Computed values

crystal; space group; system; experiment; method; remark; result
Cr4Co8Sn3Si; R-3m; -; -; DFT-PBEsol; -; magnetization M 1.0 μ_B/atom
Hg2Cu4SiGeS4Se4; P1; -2.4% biaxial strain in the (010) plane, other dimensions held; -; hybrid DFT (HSE06); -; "computed direct gap E_g,dir 1.221 eV; average in-plane stress (tensile positive) -4.289 GPa"
CsVN2; Fd-3m; -0.5% uniaxial strain along [110]; -; hybrid DFT (HSE06); -; atomic volume 18 Å^3/atom
Pd2S3; R-3m; -; -; r2SCAN+rVV10; -; density of states N(E) averaged over approximately E_F ± 0.2 eV 0.288 states/eV per atom
C34H44; P-1; -; volume = 8.63 Å³/atom (223 K, diffraction); rVV10; doubtful: the cell isn't fully relaxed; atomic volume 8 Å^3/atom
C6H8N2O2Se; P21/c; -; -; r2SCAN+D3(BJ); -; electron effective mass m* 1.40 m₀
rhombohedral elemental bismuth; R-3m; +0.75% uniaxial strain along [11-20]; unstrained Bi (R-3m): smallest direct gap = 0.01 eV (semimetal, gap at L point, approximate); WC; -; computed energy gap 0.0 eV
Mo2Y5O12; C2/m; -; -; DFT-PBEsol; -; "density of states N(E) averaged over approximately E_F ± 0.4 eV 0.167 states/eV per atom; spin polarisation near the Fermi level 25.09 %; highest spin moment of any atom 0.185 μB"
Al3GaSe6; Cm; -1.5% biaxial strain in the (001) plane; -; hybrid DFT (HSE06); -; computed energy gap 2.8 eV
SnSmO; P4/nmm; -; -; DFT-PBEsol; -; "ρ 7.475 g/cm³; mean nearest-neighbour distance 2.535 Å; a-axis length 3.980 Å; c 7.995 Å; mean distance between the samarium site and the 4 closest atoms 2.266 Å"
VHf2Si2; P4/mbm; -; -; PET-OMat-S (machine-learned potential); -; "arithmetic mean of the Voigt and Reuss shear moduli 104.4 GPa; isotropic Young's modulus in the Voigt–Reuss–Hill (VRH) scheme 253.3 GPa; elastic tensor component C11 269.4 GPa; elastic tensor component C12 101.8 GPa; elastic tensor component C13 86.06 GPa; elastic tensor component C33 242.2 GPa"
Ir2Ta; Fd-3m; on the lattice of TaCo2; -; PBEsol+SOC; -; computed energy gap 0.0 eV
mercuric cyanamide; P21/c; -1.5% biaxial strain in the (001) plane; -; r2SCAN+rVV10; -; median optical transition energy 6.565 eV
ferroelectric lithium metaniobate; R3c; +6.75% shear strain between [0001] and [11-20]; unstrained LiNbO3 (R3c): smallest direct gap = 4.0 eV (single crystal, 298 K, direct transition); DFT-PBEsol; -; computed direct gap E_g,dir 3.444 eV
OsLaSbO6; P312; -; -; optPBE-vdW; without LO-TO splitting; maximum zone-center phonon frequency (no LO-TO splitting) 663 cm⁻¹
Mg2MoInO6; R3; +1% biaxial strain in the (0001) plane; -; DFT-PBEsol; -; "highest spin moment of any atom 0.469 μB; E_strain 1.817 meV atom⁻¹; average in-plane stress (tensile positive) 2.992 GPa"
In2Cu2NiRhZr2; P-4m2; -; -; optPBE-vdW; -; formation energy from the elements -0.4 eV/atom
CS2; Cmce; -2.4% biaxial strain in the (001) plane, other dimensions held; -; rVV10; -; median optical transition energy 3.830 eV
rhombohedral AlBiO3; R3c; -; -; GW (G₀W₀@HSE06); doubtful: the step to a band edge, which was taken from another method's bands, may not hold here; computed energy gap 4.4 eV
In2CaGeO6; R-3; -; -; DFT (r2SCAN); -; atomic volume 13 Å^3/atom
W5As4; I4/m; -; -; PET-OMAD-S (machine-learned potential); without LO-TO splitting; maximum zone-center phonon frequency (no LO-TO splitting) 305 cm⁻¹
Ga2AgS3I; Cm; -; -; DFT (r2SCAN); -; formation energy from the elements -0.7 eV/atom
InPS2; R-3m; -; -; hybrid DFT (HSE06); doubtful: it includes the strain energy of another functional's geometry; formation energy from the elements 0.1 eV/atom
gray antimony (Sb); -; +3% shear strain between [11-20] and [0001]; unstrained Sb (amorphous): band gap = 0.1 eV; HSE06+D3(BJ); -; computed energy gap 0.0 eV
Nb2S3Te; -; free-standing 2D crystal, +1.6% uniaxial strain along a shortest lattice vector, other dimensions held; -; DFT (LDA); doubtful; E_vac − E_F 5.9 eV
tetragonal SrHfO3; I4/mcm; +1.5% uniaxial strain along [110]; -; DFT (r2SCAN); doubtful: two programs disagree under PBEsol; direction-averaged hole mass m_h (harmonic mean) 2.191 m₀
SnCr2Nb6; Imm2; +1.5% biaxial strain in the (001) plane; -; DFT (r2SCAN); -; "a-axis length 3.294 Å; unit cell dimension b 9.733 Å; c 9.625 Å; ρ 8.395 g/cm³; mean nearest-neighbour distance 2.704 Å; d_min(Nb–first shell) 2.611 Å"
carbon dioxide; P6222; -; CO2 (Pa-3): volume = 14.82 Å³/atom (150 K, diffraction); DFT-PBEsol; -; atomic volume 8 Å^3/atom
lead zirconate titanate 50/50; P4mm; -; "PbZr0.5Ti0.5O3 (alloy, P4mm): refractive index = 2.54 (film, ellipsometry at 633 nm); PbZr0.5Ti0.5O3 (perovskite, P4mm): electronic permittivity = 5.64 (film, spectroscopic ellipsometry)"; DFT-PBEsol; -; "lowest optical phonon frequency at Γ (imaginary shown as negative) -33.00 cm⁻¹; mean electronic dielectric constant ε_∞ 6.737; orientationally averaged refractive index in the long-wavelength limit 2.596; optical birefringence (extraordinary minus ordinary) -0.081"
RhLi4O4; I4/m; -; -; DFT-PBEsol; -; "elastic tensor component C44 28.80 GPa; highest spin moment of any atom 1.477 μB; Hill-averaged Poisson ratio 0.342; longitudinal wave velocity of the polycrystalline aggregate 5.125 km/s; aggregate shear-wave velocity V_S 2.512 km/s; Debye temperature derived from elastic moduli 386.4 K"
WTiNa2N4; I-4; -; -; MACE-MPA-0 (machine-learned potential); without LO-TO splitting; maximum zone-center phonon frequency (no LO-TO splitting) 903 cm⁻¹
Ru5Co3PtNi; P4mm; on the lattice of Fe5Co3PtNi; -; DFT-PBEsol; -; "mean nearest-neighbour distance 2.449 Å; avg. 1NN shell distance (Ru site) 2.578 Å"